{"formula": "TaV2 Laves phase", "sg": "Fd-3m", "case": "-1% uniaxial strain along [001]", "xc": "MACE-MPA-0 (machine-learned potential)", "cell volume per atom [Å^3/atom]": 15, "experiment": "unstrained TaV2 (Fd-3m): volume = 15.29 Å³/atom (diffraction)"}
{"formula": "InP", "sg": "P6_3/mmc", "xc": "MS2", "cell volume per atom [Å^3/atom]": 21, "experiment": "InP (F-43m): volume = 25.03 Å³/atom (diffraction)"}
{"formula": "rock-salt PbTe", "case": "-0.5% biaxial strain in the (110) plane", "xc": "PBE", "cell volume per atom [Å^3/atom]": 35, "experiment": "unstrained PbTe (Fm-3m): volume = 33.90 Å³/atom (diffraction)"}
{"formula": "Sc2LuAlO6", "sg": "R3", "xc": "LDA", "cell volume per atom [Å^3/atom]": 11}